First-principles data

Li2N2S3O3 (C2), +2% uniaxial strain along [100], other dimensions held / LDA / electron effective mass 1.19 m_e
Zr3Ag (Pm-3m), -1.5% biaxial strain in the (001) plane, other dimensions held / r²SCAN / density of states within about 0.2 eV of the Fermi level 1.281 states/eV per atom / mean Fermi velocity 2.807 10⁵ m/s / energy relative to the unstrained cell 6.955 meV/atom / mean in-plane stress, positive in tension -3.522 GPa
ordered AlP₀.₂₅Sb₀.₇₅ (P4̄m2), +3% shear strain between [001] and [110] / PET-MAD-S 1.6 (machine-learned potential) (remark: without LO-TO splitting) / highest zone-center phonon 386 cm-1
orthorhombic tridymite (silica) (C222₁), +1.5% uniaxial strain along [100] / GGA-PBE / mean transverse strain 0.239 %
TiSn₂Si₃O₁₂ (P2), +1% biaxial strain in the (100) plane / r²SCAN / electron effective mass 0.89 m_e
WSeTe (P63mc), -0.75% biaxial strain in the (0001) plane / PBE+D3(BJ) / energy relative to the unstrained cell 1.520 meV/atom / mean in-plane stress, positive in tension -1.501 GPa
L10 PdFe (P4/mmm), spins alternating (100) planes / GGA-PBE / density of states within about 0.4 eV of the Fermi level 1.040 states/eV per atom / largest spin moment on one atom 2.923 μB [lab value: PdFe (P4/mmm): ordered moment = 3.01 μB (for Fe, extrapolated from room temperature to 0 K, by neutron diffraction)]
Fe6PtAu (P4/mmm) / GGA-PBE (remark: doubtful: it includes the strain energy of another functional's geometry) / formation energy 0.00 eV/atom